DFT results

## S7SeSn2Zr2 (Cm), neutral zirconium vacancy (V_Zr) (next to 5 S and 1 Se), 24-site supercell
HSE06@PBE results
calculated maximum bandgap in the neighbourhood of the Fermi energy: 1.454 eV
calculated energy separation between the highest filled and lowest empty states: 1.454 eV

## delafossite copper indium oxide
PBEsol results
average volume per atom: 14 A^3/atom
lab value: volume 13.60 Å³/atom (diffraction)

## Rh3Te4 (C2/m), (001) surface, 17.8 Å film
PBEsol results
average nearest-neighbour interatomic distance: 2.592 angstrom
film thickness (nucleus to nucleus): 16.89 angstrom
min. internuclear distance: 2.547 angstrom

## Ta2W (P4/mmm), neutral tungsten vacancy (V_W), 24-site supercell
PBE results
density of states within about 0.4 eV of the Fermi energy: 0.979 states/eV per atom

## ordered Si0.5Ge0.5 (C2/m), neutral silicon vacancy (V_Si), in-plane biaxial strain of -1%, (11-20) orientation (pseudocubic {110}), 36-atom simulation cell, Si-rich growth conditions
PBEsol results
remark: doubtful
formation energy: 2.4 eV

## CuGaO4Si (Cc), manganese at the copper position (Mn_Cu), on 1 of 6 sublattice sites
r2SCAN+rVV10 results
remark: doubtful: the moment doesn't fit the electron count, so bands are partly filled on this k-mesh
net spin magnetization integrated over the cell: 4.787 μ_B
max. atomic spin moment ms: 3.985 μ_B

## AgCdLi2 (F-43m)
SevenNet-0 (machine-learned potential) results
average volume per atom: 18 A^3/atom

## anhydrite (CaSO4) (Cmcm)
PET-OMAD-S (machine-learned potential) results
average volume per atom: 13 A^3/atom
lab value: volume 12.73 Å³/atom (diffraction)

## MoTaW (Fmm2)
PBE results
density of states within about 0.2 eV of the Fermi energy: 0.464 states/eV per atom
mean Fermi speed: 7.901 10⁵ m/s

## (110) ordered In0.5Al0.5N surface (I-42d), 6.6 Å thin film
BLYP results
ionisation energy: 5.0 eV

## Al2CuMg (Cmcm), neutral magnesium vacancy (V_Mg), 32-atom supercell, elemental reference states
PBE results
remark: doubtful: it includes the strain energy of another functional's geometry
formation energy: 1.4 eV

## GaInO3 (Cm)
PBE0@PBE results
calculated band gap: 3.8 eV
lab value: GaInO3 (β-Ga2O3 type, C2/m): band gap 3.3 eV (approximate)

## (10-10) CInZr2 MAX phase surface, 5.8 Å thin film
r2SCAN results
remark: doubtful: it includes the strain energy of another functional's geometry
surface energy: 2.1 J/m^2

## HfTaN2 (Amm2), Zr substituting for Hf (site 2 of 2), 8.33% Zr
r2SCAN results
density of states within about 0.4 eV of the Fermi energy: 0.315 states/eV per atom

## CoTiO3 (R-3), (0001) surface, 14.0 Å film
PBE0 results
magnetic moment per atom: 0.6 μB per atom

## Mo2Se8TaW (Pmm2), neutral selenium vacancy (V_Se) (site 1 of 4), 24-atom supercell, elemental reference states
LDA results
remark: doubtful: it includes the strain energy of another functional's geometry
formation energy: 3.5 eV